Simulation summary

| Formula | Space group | Method | Volume [Å³ per atom] | lab value |
|---|---|---|---|---|
| monoclinic Sb2SeTe2 | Cm | PET-MAD-S 1.6+D3(BJ) (machine-learned potential) | 31.1 | Sb2SeTe2 (R-3m): volume = 30.32 Å³/atom (302 K, diffraction) |
| tetragonal AgPtMg2 | P4/mmm | MACE-MPA-0 (machine-learned potential) | 17.2 | - |
| monoclinic PtTiSe2Te2 | Cm | LDA | 22.7 | - |
| W2MoCrN4 | Cm | SevenNet-l3i5 (machine-learned potential) | 9.8 | - |